First-principles data

AgAlS2 (P3m1), substitutional Na on the Ag site, 11.1% Na substitution
functional: HSE06 hybrid DFT
unit-cell edge length a: 3.524 angstrom
lattice parameter c: 6.879 angstrom
average distance from the impurity site to the 4 nearest atoms: 2.679 angstrom
ΔV/V (per-atom volumes): 0.582 %

AlMoW2 (Ama2), substitutional Fe on the Mo site, 1 of 8 replaced
functional: r2SCAN meta-GGA
unit-cell edge length a: 4.975 angstrom
lattice parameter b: 6.975 angstrom
lattice parameter c: 6.978 angstrom
average distance from the impurity site to the 14 nearest atoms: 2.861 angstrom
ΔV/V (per-atom volumes): -1.000 %

GePdTi (P-62m)
functional: r2SCAN meta-GGA
unit-cell edge length a: 6.594 angstrom
lattice parameter c: 3.716 angstrom
expt.: a = 6.603, c = 3.7 Å (293 K, diffraction)

RuSbU (P-62m), substitutional Pt on the Ru site (next to 3 Sb and 6 U), 1 of 9 replaced
functional: DFT (PBEsol)
unit-cell edge length a: 7.273 angstrom
lattice parameter c: 3.963 angstrom
average distance from the impurity site to the 9 nearest atoms: 2.935 angstrom
ΔV/V (per-atom volumes): 0.826 %

Ni3AgCoCuSn2 (Pm)
functional: DFT (PBEsol)
unit-cell edge length a: 4.713 angstrom
lattice parameter b: 4.286 angstrom
lattice parameter c: 5.342 angstrom
theoretical density: 9.908 g/cc
mean nearest-neighbor separation: 2.581 angstrom
mean nearest-neighbour (NN) distance of copper for a coordination number of 12: 2.660 angstrom

Hf3W3C4Si2 (P3m1), Nb substituting for Hf (site 2 of 3), 16.7% Nb
functional: r2SCAN meta-GGA
unit-cell edge length a: 3.202 angstrom
lattice parameter c: 17.53 angstrom
average distance from the impurity site to the 3 nearest atoms: 2.221 angstrom
ΔV/V (per-atom volumes): -0.872 %

VMoMn2Co12 (Imm2)
functional: r2SCAN meta-GGA
remark: doubtful
unit-cell edge length a: 5.012 angstrom
lattice parameter b: 8.325 angstrom
lattice parameter c: 8.716 angstrom
mean nearest-neighbour (NN) distance of vanadium for a coordination number of 12: 2.519 angstrom
mean nearest-neighbour (NN) distance of molybdenum for a coordination number of 12: 2.551 angstrom

gamma-InSe (R3m), Ni substituting for In (site 2 of 2), 1 in 14
functional: r²SCAN+rVV10
unit-cell edge length a: 4.013 angstrom
lattice parameter c: 24.93 angstrom
average distance from the impurity site to the 4 nearest atoms: 2.381 angstrom
ΔV/V (per-atom volumes): -1.861 %

8H-SiC (P63mc), Mn substituting for Si (site 2 of 4), 12.5% Mn
functional: r2SCAN meta-GGA
unit-cell edge length a: 3.082 angstrom
lattice parameter c: 20.34 angstrom
average distance from the impurity site to the 4 nearest atoms: 1.951 angstrom
ΔV/V (per-atom volumes): 1.190 %

SrSc2Te4 (P21/m)
functional: r2SCAN meta-GGA
unit-cell edge length a: 4.275 angstrom
lattice parameter b: 14.67 angstrom
lattice parameter c: 7.290 angstrom

stannite Cu2ZnGeSe4 (I-42m), Na substituting for Cu, 1 in 8
functional: r2SCAN meta-GGA
unit-cell edge length a: 5.602 angstrom
lattice parameter c: 11.38 angstrom
average distance from the impurity site to the 4 nearest atoms: 2.656 angstrom
ΔV/V (per-atom volumes): 2.507 %

Hf2N4VZr (R3m)
functional: DFT (PBEsol)
unit-cell edge length a: 3.143 angstrom
lattice parameter c: 30.24 angstrom

CdNa2O4Sn (P2/m)
functional: r2SCAN meta-GGA
unit-cell edge length a: 5.731 angstrom
lattice parameter b: 3.220 angstrom
lattice parameter c: 5.751 angstrom

Sn5SrTe6 (C2/m)
functional: r2SCAN meta-GGA
unit-cell edge length a: 7.899 angstrom
lattice parameter b: 13.67 angstrom
lattice parameter c: 7.894 angstrom
theoretical density: 5.977 g/cc
mean nearest-neighbor separation: 3.186 angstrom
lattice parameter β (conventional cell): 109.5 °

chalcopyrite ZnSnP2 (I-42d), Ge substituting for Sn, 1 in 10
functional: HSE06 hybrid DFT
unit-cell edge length a: 5.648 angstrom
lattice parameter c: 11.29 angstrom
average distance from the impurity site to the 4 nearest atoms: 2.357 angstrom
ΔV/V (per-atom volumes): -1.206 %

ordered Cd0.75Zn0.25Se0.625Te0.375 (P3m1)
functional: r2SCAN meta-GGA
unit-cell edge length a: 4.363 angstrom
lattice parameter c: 28.70 angstrom